Calculated properties

Cd4SSe2Te in R3m was studied in r²SCAN, where its mass per unit volume equals 6.772 g/cc, its avg. NN distance r$_{NN}$ equals 2.837 angstrom, its lattice parameter a equals 4.040 angstrom, its c-axis lattice parameter equals 39.93 angstrom and its avg. NN distance at the Cd site (6 neighbors) equals 2.867 angstrom.
Within LDA, Zn3CdSn8 in Pm-3m (remark: doubtful: differences from other cells or methods may come from unequal k-meshes, smearings or other settings; without LO-TO splitting) is found to have a maximum zone-center phonon frequency (no LO-TO splitting) of 147 1/cm.
cubic O$_4$V$_2$Zn in Fd-3m was studied in PBEsol (remark: not the ground state), where its mean atomic volume equals 10.3 A^3/atom. In experiments on it, the volume is 10.62 Å³/atom (diffraction).
orthorhombic BaN$_3$Re in Cmcm was studied in HSE06, where its mean atomic volume equals 16.1 A^3/atom.
trigonal Cd$_5$MgS$_3$Se$_3$ in P3m1 was studied in r²SCAN, where its computed energy band gap equals 1.40 eV.
Within HSE06, tetragonal NbPt$_4$ in I4/m is found to have a bulk modulus B of 273 GPa.
Cd5ZnSSe5 in R3 (+1% biaxial strain in the (0001) plane) was studied in HSE12s, where its computed minimum vertical band gap equals 1.840 eV, its strain-induced change in total energy equals 1.592 meV/atom and its half-trace of the in-plane stress tensor (compression negative) equals 0.929 GPa.
cubic HgTa$_3$ in Pm-3n was studied in rMS-RPBEl, where its mean atomic volume equals 18.2 A^3/atom.
Within optPBE-vdW, AlSnSbTe4 in R3m is found to have a mean atomic volume of 32.0 A^3/atom.
orthorhombic BrF$_3$Sn$_2$ in Cmcm was studied in PBEsol (remark: without LO-TO splitting), where its maximum zone-center phonon frequency (no LO-TO splitting) equals 408 1/cm.
Ti4C2SSe in P-6m2 was studied in LDA, where its mean atomic volume equals 12.3 A^3/atom.
Within HSE06, tetragonal Au$_2$Cl$_3$Na in I4/mmm (remark: doubtful: it relaxed to a cell whose proportions differ from the given one's by over 8%; without LO-TO splitting) is found to have a maximum zone-center phonon frequency (no LO-TO splitting) of 340 1/cm.